Simulation summary

Q: What does rev-vdW-DF2 give for RuBi2AlO6 (R-3)?
A: The net magnetization is 0.10 μB/atom.

Task: estimate the MS1 result for monoclinic MnAt$_2$ (#12).
Answer: net magnetization 0.00 μB/atom

Task: estimate the vdW-DF2 result for orthorhombic Co$_3$FeGe (#63) (at 6 gigapascals).
Answer: net magnetization 1.26 μB/atom

Q: What does SOGGA11 give for tetragonal Ni$_2$MnSb (#123) (using the MnNi$_2$As cell parameters)?
A: The net magnetization is 0.00 μB/atom.
As measured, unstrained Ni2MnSb (Fm-3m) has a saturation moment per atom of 0.8175 μB (low-temperature magnetization).

Q: What does BEEF-vdW give for Fe3Mn (P2/m)?
A: The net magnetization is 1.88 μB/atom.

Task: estimate the r2SCAN meta-GGA result for tetragonal Co$_3$Mn (#123).
Answer: net magnetization 2.21 μB/atom
Measurements on Co0.75Mn0.25 (alloy, Fm-3m) find a saturation moment per atom of 0.5 μB (magnetisation).

Task: estimate the WC result for WNiCoCu (F-43m) (on the lattice of WRhCoCu) (remark: doubtful).
Answer: net magnetization 0.33 μB/atom

Q: What does HSE06 hybrid DFT give for orthorhombic NiMoO$_4$ (nickel molybdate) (#63) (↑↑ spin arrangement)?
A: The net magnetization is 0.33 μB/atom.

Task: estimate the HSE06 hybrid DFT result for CsMoSO6 (P312).
Answer: net magnetization 0.11 μB/atom

Task: estimate the LAK result for RaMnWO6 (P312) (at 6 GPa).
Answer: net magnetization 0.33 μB/atom

Q: What does r2SCAN meta-GGA give for orthorhombic TiMoHf$_2$O$_8$ (#21)?
A: The net magnetization is 0.17 μB/atom.

Q: What does r2SCAN meta-GGA give for orthorhombic Ga$_2$Fe$_3$Re$_3$ (#47) (using the Mn$_3$Fe$_3$Ga$_2$ cell parameters)?
A: The net magnetization is 0.98 μB/atom.

Q: What does r2SCAN meta-GGA give for U2NiZnSn2 (P-6m2) (+3% biaxial strain in the (0001) plane)?
A: The net magnetization is 1.07 μB/atom.

Q: What does r2SCAN meta-GGA give for monoclinic Co$_6$PtIrSi$_4$ (#6) (biaxially strained by +0.5% in the (001) plane)?
A: The net magnetization is 0.39 μB/atom.

Q: What does HLE17 give for tetragonal RuPrBa$_2$O$_6$ (#123)?
A: The net magnetization is 0.41 μB/atom.

Task: estimate the MS0 result for tetragonal Zr$_4$NiN$_5$ (#87).
Answer: net magnetization 0.18 μB/atom